| formula | symmetry | case | method | result | measured |
|---|---|---|---|---|---|
| monoclinic TaVO5 | Pm, no. 6 | under 6 GPa | PBE | V/N 12.0 A^3/atom | TaVO5 (Pnma) at ambient pressure: volume 16.19 Å³/atom (diffraction) |
| orthorhombic TiNiSi | Pnma, no. 62 | +2% equibiaxial strain in (001), other strain components zero | PET-OMAD-S (machine-learned potential) | elastic strain energy 12.06 meV atom⁻¹; avg. in-plane stress (+ = tension) 7.223 GPa | - |
| cubic ordered Zn0.5Cd0.5Al2O4 | F-43m, no. 216 | - | MACE-MPA-0 (machine-learned potential) | V/N 10.3 A^3/atom | - |
| trigonal AlSb2PTe5 | P3m1, no. 156 | - | LDA | near-Fermi-level density of states (DOS, window half-width ≈ 0.4 eV) 0.372 states/eV per atom | - |
| trigonal Co5Ag6Cu | P3m1, no. 156 | - | PBE | V/N 14.6 A^3/atom | - |
| orthorhombic PtNi3 | Pmmm, no. 47 | +0.8% strain applied along the [010] axis | PBEsol | lattice constant a 2.592 Å; lattice parameter b 3.546 Å; lattice parameter c 5.093 Å; calculated density 13.17 g/cm³; average nearest-neighbor distance 2.468 Å; shortest Ni nearest-neighbour distance 2.410 Å | - |
| cubic K3SbO4 | I-43m, no. 217 | - | MACE-MPA-0 (machine-learned potential) | lowest optical-branch frequency at the BZ center (negative for an imaginary mode) -59.57 cm⁻¹ | - |
| β-lithium orthophosphate | Pmn21, no. 31 | +2.4% strain applied along the [001] axis | PBEsol | electron effective mass m* 0.61 m₀ | - |